{"formula": "Pt4Fe2MoCu", "sg": "P4/mmm", "case": "-0.75% biaxial strain in the (001) plane", "xc": "DFT (r2SCAN)", "volume [Å³/atom]": 14.0}
{"formula": "Hg4Cd2Se3S3", "sg": "P1", "case": "+1% biaxial strain in the (010) plane", "xc": "hybrid DFT (HSE06)", "volume [Å³/atom]": 27.9}
{"formula": "NiSi2P3", "sg": "Imm2", "case": "-1.5% uniaxial strain along [001]", "xc": "DFT (r2SCAN)", "volume [Å³/atom]": 17.0}
{"formula": "Y2SSe2", "sg": "R3m", "xc": "HSE06+D3(BJ)", "volume [Å³/atom]": 25.9}
{"formula": "GaHf2C", "sg": "R3m", "case": "at 2 GPa", "xc": "PET-OMat-S (machine-learned potential)", "volume [Å³/atom]": 16.3}
{"formula": "ordered Ge0.4Si0.6", "sg": "Imma", "case": "+1% biaxial strain in the (010) plane", "xc": "DFT (r2SCAN)", "volume [Å³/atom]": 21.4}
{"formula": "CsICl6", "sg": "R-3", "case": "-4.5% biaxial strain in the (0001) plane", "xc": "PBEsol+D3(BJ)", "volume [Å³/atom]": 25.9}
{"formula": "AgInTe2", "sg": "Pmn21", "xc": "MACE-MPA-0 (machine-learned potential)", "volume [Å³/atom]": 35.1, "measured": "AgInTe2 (I-42d): volume = 33.02 Å³/atom (diffraction)"}